Computed values

Task: estimate the AM05 result for Nb5Se4 in #87.
Answer: theoretical bandgap energy 0.00 eV
As measured, it has a band gap of 0 eV (a metal, no gap).

Q: What does HISS give for Y3PdNiCuSi3 in P-6 (-1.2% biaxial strain in the (0001) plane)?
A: The cell volume per atom is 17.4 A^3/atom.

Task: estimate the DFT-r2SCAN result for CrPt7 in #139 (+1.5% strain applied along the [001] axis) (remark: doubtful).
Answer: magnetic moment 0.40 μ_B/atom

Task: estimate the PBEsol+DMFT result for CdI2-type Te2V (-3% (0001) biaxial strain).
Answer: long-time d-shell moment in the paramagnet (maximum over sites) 0.851 μB, largest unscreened (instantaneous) d-shell local moment 2.091 μB and effective mass enhancement 1.811

Task: estimate the DFT-PBEsol result for Re5Al in Cmmm.
Answer: DOS within ~0.2 eV of E_F 0.960 states/eV per atom, G_VRH 66.20 GPa, aggregate Young's modulus Y (VRH) 185.8 GPa, Poisson's ratio (Voigt–Reuss–Hill average) 0.403, longitudinal sound speed in the polycrystalline material 4.729 km/s and transverse wave speed c_T in a polycrystalline solid 1.904 km/s

Q: What does MACE-MPA-0 (machine-learned potential) give for Al5Ru in #164?
A: The lowest zone-centre optic mode frequency (negative when imaginary) is 61.63 cm^-1.

Q: What does DFT (LDA) give for HfMo2N2 in #71?
A: The DOS within ~0.2 eV of E_F is 0.459 states/eV per atom.

Task: estimate the DFT (LDA) result for C6H7NO3 in #11 (remark: doubtful).
Answer: harmonic average of the effective mass of holes over crystal directions 2.901 m_e

Task: estimate the DFT-r2SCAN result for Al2Au2Cd2Sr in #166.
Answer: E_form -0.43 eV atom⁻¹

Q: What does DFT-r2SCAN give for HfO8TaW2 in #12 (cell parameters taken from HfTaTi2O8) (remark: doubtful: the cells may be in different spin or electronic states, so their differences needn't come from the stated change)?
A: The DOS within ~0.4 eV of E_F is 0.661 states/eV per atom.

Task: estimate the EV93 result for HfS2Se4Ta2 in #156 (at a pressure of 3 GPa).
Answer: DOS within ~0.2 eV of E_F 0.555 states/eV per atom

Q: What does PET-MAD-S 1.6 (machine-learned potential) give for Au8Ba2Bi3Sb in Pm (remark: doubtful: it relaxed to a cell whose proportions differ from the given one's by over 8%)?
A: The cell volume per atom is 26.0 A^3/atom.

Q: What does DFT-r2SCAN give for AsGe3MoV in #8?
A: The cell volume per atom is 14.9 A^3/atom.

Q: What does MACE-MPA-0 (machine-learned potential) give for Au4GeZn4 in #139?
A: The E_form is -0.06 eV atom⁻¹.

Q: What does BEEF-vdW give for PtSe6Sn2 in #164 (cell parameters taken from Sn2PtS6)?
A: The C33 is 31.02 GPa, the C44 is 6.59 GPa and the Poisson's ratio (Voigt–Reuss–Hill average) is 0.302.

Task: estimate the DFT (LDA) result for BMn2 in #140.
Answer: cell volume per atom 8.3 A^3/atom
Measurements on it find a volume of 9.29 Å³/atom (diffraction).